First-principles data

| formula | space group | functional | remark | result | lab value |
|---|---|---|---|---|---|
| TlGaSSe | P-6m2 | PET-OMAD-S+D3(BJ) (machine-learned potential) | - | elastic constant C44 12.73 GPa; Poisson's ratio (Hill average) 0.274 | - |
| rhombohedral GeSe | R3m, No. 160 | MACE-MPA-0 (machine-learned potential) | - | elastic constant C44 16.25 GPa; Poisson's ratio (Hill average) 0.285; longitudinal speed of sound in a polycrystal 3.042 km/s; transverse speed of sound in a polycrystal 1.667 km/s; elastic Debye temperature 193.1 K | - |
| rhombohedral ordered Ge0.2Si0.8C | R3m, No. 160 | SevenNet-l3i5+D3(BJ) (machine-learned potential) | - | elastic constant C44 106.4 GPa; Poisson's ratio (Hill average) 0.256; Vickers hardness (empirical estimate) 18.97 GPa; longitudinal speed of sound in a polycrystal 9.999 km/s; transverse speed of sound in a polycrystal 5.729 km/s; elastic Debye temperature 861.8 K | - |
| hexagonal CaHfPt10 | P6/mmm, No. 191 | PET-OMat-S (machine-learned potential) | - | elastic constant C44 62.66 GPa | - |
| tetragonal CaZrNi6B | P4mm, No. 99 | PET-OMat-S (machine-learned potential) | - | elastic constant C44 52.53 GPa | - |
| tetragonal RuCuAl2 | P4/mmm, No. 123 | PET-OMat-S (machine-learned potential) | - | elastic constant C44 99.21 GPa | - |
| WMoSe6 | P4/mmm | PET-OMAD-S (machine-learned potential) | - | elastic constant C44 10.66 GPa | - |
| Fe4CoPtNi2 | P4/mmm | MACE-MPA-0 (machine-learned potential) | - | elastic constant C44 110.7 GPa | - |
| cubic Ca2HgSb | Fm-3m, No. 225 | DFT-PBEsol | - | elastic constant C44 21.47 GPa; Poisson's ratio (Hill average) 0.348; longitudinal speed of sound in a polycrystal 3.081 km/s; transverse speed of sound in a polycrystal 1.487 km/s; elastic Debye temperature 166.0 K | - |
| tetragonal Fe4Co3Pd | P4/mmm, No. 123 | EAM (force field) | doubtful: it relaxed to a cell whose proportions differ from the given one's by over 8% | elastic constant C44 117.4 GPa | - |
| cubic Au | Fm-3m, No. 225 | PW91 | - | elastic constant C44 25.82 GPa | C44 42 GPa (fcc) |
| trigonal ordered CdS0.5Se0.5 | P3m1, No. 156 | Stillinger-Weber (force field) | - | elastic constant C44 33.44 GPa | - |
| tetragonal ordered In0.5Ga0.25Al0.25As | P-42m, No. 111 | DFT-PBE | - | elastic constant C44 38.71 GPa; Poisson's ratio (Hill average) 0.253; Vickers hardness (empirical estimate) 4.554 GPa; longitudinal speed of sound in a polycrystal 4.310 km/s; transverse speed of sound in a polycrystal 2.478 km/s; elastic Debye temperature 275.0 K | - |
| HfTiWN3 | P3m1 | PET-MAD-S 1.6 (machine-learned potential) | doubtful: it relaxed to a cell whose proportions differ from the given one's by over 8% | elastic constant C44 155.2 GPa; Poisson's ratio (Hill average) 0.356; longitudinal speed of sound in a polycrystal 5.107 km/s; transverse speed of sound in a polycrystal 2.412 km/s; elastic Debye temperature 369.1 K | - |
| rhombohedral CSi3 | R3m, No. 160 | GFN1-xTB (tight binding) | - | elastic constant C44 55.62 GPa | - |
| trigonal TiW3CN3 | P3m1, No. 156 | PET-OMat-S (machine-learned potential) | - | elastic constant C44 125.2 GPa; Poisson's ratio (Hill average) 0.276; longitudinal speed of sound in a polycrystal 6.465 km/s; transverse speed of sound in a polycrystal 3.595 km/s; elastic Debye temperature 547.0 K | - |
| rhombohedral CuZnO2 | R3m, No. 160 | MACE-MPA-0 (machine-learned potential) | - | elastic constant C44 15.53 GPa | - |
| tetragonal HfCrC2 | P4/mmm, No. 123 | PET-OMat-S (machine-learned potential) | not the ground state | elastic constant C44 125.6 GPa; Poisson's ratio (Hill average) 0.250; longitudinal speed of sound in a polycrystal 6.553 km/s; transverse speed of sound in a polycrystal 3.785 km/s; elastic Debye temperature 564.6 K | - |
| trigonal Al3NPAs | P3m1, No. 156 | DFT-r2SCAN | - | elastic constant C44 45.06 GPa; Poisson's ratio (Hill average) 0.301; Vickers hardness (empirical estimate) 6.910 GPa; longitudinal speed of sound in a polycrystal 7.133 km/s; transverse speed of sound in a polycrystal 3.803 km/s; elastic Debye temperature 486.6 K | - |
| cubic FeS | Fm-3m, No. 225 | DFT-PBEsol | not the ground state | elastic constant C44 11.69 GPa; largest spin moment on one atom 2.479 μB | FeS (P-62c): ordered moment 3.21 μB (for Fe) |
| CdHgCu2S4 | P3m1 | PET-OMat-S (machine-learned potential) | - | elastic constant C44 10.41 GPa | - |
| rhombohedral In4P2BiSb | R3m, No. 160 | MACE-MPA-0 (machine-learned potential) | - | elastic constant C44 12.83 GPa; Poisson's ratio (Hill average) 0.359; longitudinal speed of sound in a polycrystal 3.400 km/s; transverse speed of sound in a polycrystal 1.596 km/s; elastic Debye temperature 168.6 K | - |
| TiSiC2 | P63mc | PET-OMat-S (machine-learned potential) | - | elastic constant C44 57.64 GPa; Poisson's ratio (Hill average) 0.306; longitudinal speed of sound in a polycrystal 9.054 km/s; transverse speed of sound in a polycrystal 4.783 km/s; elastic Debye temperature 697.1 K | - |
| rhombohedral ordered Mg0.4Cd0.2Zn0.4S | R3m, No. 160 | MACE-MPA-0 (machine-learned potential) | - | elastic constant C44 17.40 GPa; Poisson's ratio (Hill average) 0.337; longitudinal speed of sound in a polycrystal 5.137 km/s; transverse speed of sound in a polycrystal 2.550 km/s; elastic Debye temperature 301.4 K | - |